Calculated properties

Formula	Symmetry	System	Theory	Result	experiment
AlBa2N3Ni	P-1, triclinic	-	DFT (r2SCAN)	largest atomic magnetic moment 0.86 Bohr magnetons; saturation magnetic polarisation J_s 0.01 T; absolute value of the spin polarization at E_F 31 %	-
Ga2Sn2Ti	Immm, orthorhombic	-	DFT (r2SCAN)	ΔE_f -0.07 eV/atom	-
cubic O3PbV	Pm-3m, cubic	-	DFT (r2SCAN)	V/N 11.6 Å³ per atom	O3PbV (P4mm): volume 13.49 Å³/atom (293 K, diffraction)
CuGe3	Cmcm	-	DFT (r2SCAN)	total magnetic moment per atom 0.00 μB per atom	-
CoFeSi	C2/m, monoclinic	-	DFT (r2SCAN)	K_0 222 GPa	-
As2FePdSe2	P21, monoclinic	-	DFT (r2SCAN)	theoretical min. direct gap 0.69 eV; theoretical E_g (with SOC) 0.31 eV	-
GeNa2S3	Cmc21, orthorhombic	-	hybrid DFT (HSE06)	theoretical energy gap 3.57 eV	-
Ge3Mg5Sr	P4/nmm, tetragonal	-	DFT (r2SCAN)	ΔE_f -0.45 eV/atom	-
CsCl-type CoHf	-	-	DFT (r2SCAN)	largest atomic magnetic moment 1.44 Bohr magnetons; saturation magnetic polarisation J_s 0.35 T; absolute value of the spin polarization at E_F 63 %; energy of the lowest non-ferromagnetic order relative to the ferromagnetic state 34 meV per magnetic atom	-
sillimanite (Al2O5Si)	-	-	DFT (r2SCAN)	total magnetic moment per atom 0.00 μB per atom	-
As3BaLa3S	P4/nmm, tetragonal	-	DFT (r2SCAN)	V/N 30.6 Å³ per atom	-
C15 AmFe2	-	-	DFT (r2SCAN)	largest atomic magnetic moment 6.51 Bohr magnetons; saturation magnetic polarisation J_s 0.52 T; absolute value of the spin polarization at E_F 88 %; energy of the lowest non-ferromagnetic order relative to the ferromagnetic state -279 meV per magnetic atom	ordered moment 1.7 μB (polycrystal, for Fe, polarized neutron diffraction), saturation moment per atom 1.03 μB (C15 Laves (MgCu2 type))
FeGaIr2	P4/mcc, tetragonal	-	DFT (r2SCAN)	ΔE_f -0.33 eV/atom	-
AsCa4S4Sc	I4/mmm, tetragonal	(001) facet	DFT (r2SCAN)	specific surface energy 0.49 J m-2	-
KPO3 (potassium metaphosphate)	Pbcm, orthorhombic	NM calculation	r2SCAN0	theoretical min. direct gap 8.67 eV; density ρ 2.85 g/cc	KPO3 (phase not stated): density 2.393 g/cm³
Bi2IrTe5	P21/m	-	r2SCAN+rVV10	ΔE_f -0.20 eV/atom	-
CCoNb	P4/nmm, tetragonal	-	DFT (r2SCAN)	ΔE_f -0.35 eV/atom	-
FeSc2TaS6	P63/mcm	-	r2SCAN+rVV10	largest atomic magnetic moment 3.17 Bohr magnetons; saturation magnetic polarisation J_s 0.00 T; absolute value of the spin polarization at E_F 0.00 %; energy of the lowest non-ferromagnetic order relative to the ferromagnetic state -48 meV per magnetic atom	-
BaIn2O4	P21/m	-	DFT (r2SCAN)	ΔE_f -2.17 eV/atom	-
Fe4Ir	I4/m, tetragonal	(310) facet	DFT (r2SCAN)	work function 4.89 eV	-
Cu4SiO6	I-42d	-	r2SCAN+U	theoretical min. direct gap 1.45 eV	-
double perovskite MnNaNdO6W	-	-	DFT (r2SCAN)	ΔE_f -2.67 eV/atom	-
InN2Sc2	Pmmn, orthorhombic	-	DFT (r2SCAN)	ΔE_f -1.71 eV/atom	-
Fe4Ge3	P-3m1, trigonal	-	DFT (r2SCAN)	V/N 14.6 Å³ per atom	-